According to PBE+D3(BJ), Ge<sub>3</sub>Sn<sub>3</sub>N<sub>8</sub> [No. 166] has a calculated band gap of 0.6 eV.
According to r2SCAN, Na<sub>3</sub>LiZn<sub>2</sub>S<sub>4</sub> [No. 44] (+0.8% uniaxial deformation along [100]) has a calculated band gap of 2.1 eV.
At the PBE level, SiGe<sub>7</sub> [No. 38] ([100], [010] shear strain component = +1.2%) shows a calculated band gap of 0.0 eV.
At the PBE level, Cd<sub>2</sub>MgZnS<sub>2</sub>Se<sub>2</sub> [No. 42] (-0.8% uniaxial deformation along [010]) shows a calculated band gap of 1.3 eV.
At the PBEsol level, Sr<sub>2</sub>ZrTiO<sub>6</sub> [No. 225] shows a calculated band gap of 2.4 eV.
According to LDA, Pb<sub>2</sub>SnTiO<sub>6</sub> [No. 123] has a calculated band gap of 1.8 eV.
At the RPBE level, ferroelectric LiTaO<sub>3</sub> shows a calculated band gap of 3.8 eV. When it is measured, the band gap is 4.8 eV (powder, UV-vis diffuse reflectance).
According to PBE, In2AlN2As [P3m1] has a calculated band gap of 0.0 eV.
According to HSE06@PBE, InGaN<sub>2</sub> [No. 166] has a calculated band gap of 1.3 eV. As measured, In0.5Ga0.5N (alloy, wurtzite, P63mc) has a band gap of 1.75 eV (film, 295 K, optical absorption).
At the HSE06@PBE level, Zn<sub>2</sub>SSe [No. 156] shows a calculated band gap of 2.5 eV.
According to GW (G0W0@PBEsol), MgTe [No. 216] has a calculated band gap of 3.6 eV. Experiment gives MgTe (F-43m) a band gap of 3.67 eV (2 K).
At the PBEsol level, GeSiN<sub>2</sub>O [No. 8] (+0.5% uniaxial deformation along [100]) shows a calculated band gap of 3.4 eV.